Computed values

r2SCAN+U run on NiCo2ReO6 (R3, No. 146) finished: mass per unit volume = 7.30 g/cm³, N(EF) = 0.376 per eV per atom
r²SCAN run on Ca3PCl3 (Pm-3m) finished: volume per atom = 26.2 Å³ per atom [observed: volume = 26.22 Å³/atom (diffraction)]
r²SCAN run on BaAg(CN)3 (P2_1/m, No. 11) finished: calculated bandgap energy = 1.97 eV
HSE06 run on LiPbF3 (R-3, No. 148) finished: calculated Eg^dir = 5.37 eV
r²SCAN run on lithium manganese oxide (LiMn2O4) (Fd-3m, No. 227) finished: volume per atom = 9.4 Å³ per atom [observed: volume = 10.03 Å³/atom (diffraction)]
r²SCAN run on Cs12Ag6F19 (P-1, No. 2) (remark: the magnetic order is undecided) finished: max. atomic moment = 0.16 μB, μ_0M_s = 0.01 T, spin polarization ratio at the Fermi energy (absolute value) = 95 %, ferromagnetic stabilization energy relative to the lowest competing magnetic order = 0.0 meV per magnetic atom
r²SCAN run on NaUN2 (R-3m, No. 166) finished: formation energy = -1.27 eV/atom
r²SCAN run on BaPt4Ga (Cmmm) finished: mass per unit volume = 14.18 g/cm³, ΔE vs. competing phases = -1 meV atom⁻¹, cohesive energy Ec = 5.32 eV/atom, N(EF) = 0.41 per eV per atom
r²SCAN run on Cs3RbSn (R-3m, No. 166) finished: formation energy = -0.03 eV/atom
r2SCAN+U run on ZnNi3Al2O8 (Cm, No. 8) finished: formation energy = -1.98 eV/atom
r2SCAN+rVV10 run on lithium cyanamide (Li2CN2) (I4/mmm, No. 139) finished: modulus of elasticity in shear = 13.9 GPa, elastic modulus = 38.4 GPa
r²SCAN run on Pd6Ge2P (P-62m, No. 189) finished: volume per atom = 14.7 Å³ per atom